First-principles data

crystal; space group; case; measured; functional; remark; result
Ga₇P₂As₄Sb; R3m; -; -; MGGAC; -; calculated lowest direct band-gap energy E_dir 0.868 eV
coesite (silica); -; +2.4% (100) biaxial strain; unstrained SiO2 (C2/c): volume 11.38 Å³/atom (diffraction); PBEsol; -; average volume per atom 12.0 Å³/atom
hafnium oxide; C2/m; -; HfO2 (P21/c): volume 11.53 Å³/atom (diffraction); r2SCAN; -; average volume per atom 14.5 Å³/atom
HfIr₂Pt; Cmmm; -; -; SevenNet-0 (machine-learned potential); -; highest Γ-point phonon frequency of the simulation cell 144.2 cm⁻¹
Y₃Si₂N₃O₄; I4̄m2; -; -; r²SCAN+D3(BJ)-ATM; -; directional harmonic mean hole mass ⟨1/m_h*⟩⁻¹ 1.000 mₑ
LaRh₂Si₂P; I4/mmm; -; -; LDA; -; average volume per atom 18.5 Å³/atom
SrLaNO; R3m; -; -; HSE06; -; calculated band gap E_g 2.68 eV
BaGeSi; P6̄m2; -; -; r2SCAN; -; "unit-cell edge length a 4.326 Å; c 4.975 Å; crystallographic density D_x 4.903 g/cm^3; average nearest-neighbor distance ⟨d_NN⟩ 2.840 Å"
IrCu₂Zn; I4/mmm; fixed IrRh₂Zn cell; -; LAK; -; "near-Fermi-level density of states (DOS, window half-width ≈ 0.2 eV) 0.583 states/eV per atom; mean carrier speed at the Fermi energy 4.189 10⁵ m/s"
NbHfCN; I4̄m2; -; -; PBEsol; -; calculated band gap E_g 0.00 eV
CsRb₂InBr₃Cl; Pm; -; -; SCAN+rVV10; doubtful; directional harmonic mean hole mass ⟨1/m_h*⟩⁻¹ 2.236 mₑ
cesium nitrite; C2; -; -; LDA; -; average volume per atom 22.2 Å³/atom
Sr₂AuO₄; I4/mmm; fixed Sr₂CuO₄ cell; -; HISS; -; near-Fermi-level density of states (DOS, window half-width ≈ 0.2 eV) 0.057 states/eV per atom
Ru₃Co₂Al₅; P2/m; -; -; PBEsol; -; bulk modulus B 207 GPa
W₂MnCo₃Ga₂; I4mm; -; -; PBEsol; -; average volume per atom 12.2 Å³/atom
γ'-MoC; P63/mmc; at 8 GPa; -; r2SCAN; -; minimum optical phonon frequency ω_min at the Γ point (imaginary modes negative) 152.0 cm⁻¹
In₃AlP₂Sb₂; P3m1; -; -; LDA; -; average volume per atom 27.7 Å³/atom
Zr₂TiNb₆; Fmmm; at 9 GPa; -; PBEsol; without LO-TO splitting; highest-frequency Γ mode without LO–TO splitting 205 cm⁻¹
LaLuSi₂O₇; C2; -; -; r2SCAN; without LO-TO splitting; highest-frequency Γ mode without LO–TO splitting 992 cm⁻¹
Si₅C₃SnGe; Cm; -; -; AM05; doubtful: it includes the strain energy of another functional's geometry; formation energy from the elements 0.15 eV atom⁻¹
MgRu₂Ge₂; I4/mmm; -; -; MACE-MPA-0 (machine-learned potential); without LO-TO splitting; highest-frequency Γ mode without LO–TO splitting 263 cm⁻¹
Hf₃VN₄; P6̄m2; fixed Hf₃NbN₄ cell; -; HSE06; -; near-Fermi-level density of states (DOS, window half-width ≈ 0.2 eV) 0.349 states/eV per atom
CsZnAs; P4/nmm; -; -; PBEsol; -; bulk modulus B 20 GPa
In4Pb; C2/m; -; -; r²SCAN+SOC; -; calculated band gap E_g 0.00 eV